First-principles data

When trigonal Ti2MoCN2 (P3m1, #156) is calculated with PET-OMat-S (machine-learned potential), the atomic volume is 10 Å3/atom.

When tetragonal In2AlAs2Sb (I-4m2, #119) is calculated with PBEsol, the atomic volume is 28 Å3/atom.

We ran PBEsol on rock-salt NaBr (Fm-3m) and found that its atomic volume is 26 Å3/atom. In the lab, it shows a volume of 26.64 Å³/atom (diffraction).

We ran PBE on B2 YZn (Pm-3m, #221) and found that its atomic volume is 22 Å3/atom. As measured, it has a volume of 22.90 Å³/atom (diffraction).

We ran PBE on 2H-SiC (6 GPa) and found that its atomic volume is 10 Å3/atom. As measured, SiC (P63mc) at ambient pressure has a volume of 10.34 Å³/atom (diffraction).

We ran PBEsol on B1 KF and found that its atomic volume is 19 Å3/atom. Experimentally, it has a volume of 19.11 Å³/atom (diffraction).

We ran LDA on alpha-CsCl (Pm-3m) and found that its atomic volume is 31 Å3/atom. As measured, it has a volume of 35.04 Å³/atom (diffraction).

We ran PW91 on MAX-phase Ti2AlN (5 GPa) and found that its atomic volume is 13 Å3/atom.